* orthorhombic NiCrO4 (nickel(II) chromate) (Cmcm, no. 63): r2SCAN meta-GGA atomic volume 11.3 Å^3/atom; vs measured: volume 11.51 Å³/atom (diffraction)